compound	space group	system	method	remark	result	lab value
IrBiSe (010)	#14	9.5 Å thin film	DFT (r2SCAN)	-	mean nearest-neighbour distance 2.529 angstrom; film thickness t from the outermost nuclear positions 8.199 angstrom; shortest interatomic contact 2.377 angstrom	-
ordered In$_{0.5}$Ga$_{1.5}$NAs (010)	#8	9.0 Å thin film	hybrid DFT (HSE06)	doubtful: it includes the strain energy of another functional's geometry	E$_{surf}$ -0.26 J m-2	-
Na$_2$CdBr$_4$	#65	-	PET-OMAD-S (machine-learned potential)	-	cell volume per atom 29.2 A^3/atom	-
Zr$_4$PtAg	#123	Ni replacing Pt, 1 in every 4 substituted	DFT (PBEsol)	-	substitution energy 1.29 eV	-
YSc2Ir3	P4/mmm	(101) surface, 12.3 Å film	DFT-LDA	doubtful: it includes the strain energy of another functional's geometry	E$_{surf}$ 2.58 J m-2	-
Ca$_3$ZnAl$_3$Sn$_2$ (10$\bar{1}$0)	#189	18.8 Å thin film	PET-OMat-S (machine-learned potential)	-	E$_{surf}$ 0.70 J m-2	-
La$_2$TaN$_3$O (100)	#71	9.9 Å thin film	DFT (r2SCAN)	-	E$_{surf}$ 1.39 J m-2	-
In3BiTe4	Pmmn	Zn substituting for In (site 2 of 2), 1 in 12	DFT (r2SCAN)	-	substitution energy 0.40 eV	-
In$_6$PSb$_5$ (110)	#12	7.9 Å thin film	DFT (r2SCAN)	-	conduction band minimum below the vacuum level 4.02 eV	-
YVO$_4$	#141	Rh replacing Y, 1 in every 6 substituted	GW (G0W0 from r²SCAN)	-	calculated maximum gap around the Fermi energy 2.417 eV; calculated energy of the lowest unoccupied state relative to the highest occupied state 2.417 eV	undoped YVO4 (zircon, I41/amd): band gap 3.8 eV (single crystal, optical absorption and reflectance)
PdAu$_7$Ag$_4$	#2	neutral antisite Pd on the Ag sublattice (next to 3 Ag, 8 Au and 1 Pd), 24-atom supercell, elemental reference states	DFT (r2SCAN)	-	formation energy -0.13 eV	-
AgCu (11$\bar{2}$0)	#166	5.5 Å thin film	DFT (r2SCAN)	-	mean nearest-neighbour distance 2.559 angstrom; film thickness t from the outermost nuclear positions 4.233 angstrom; shortest interatomic contact 2.507 angstrom	-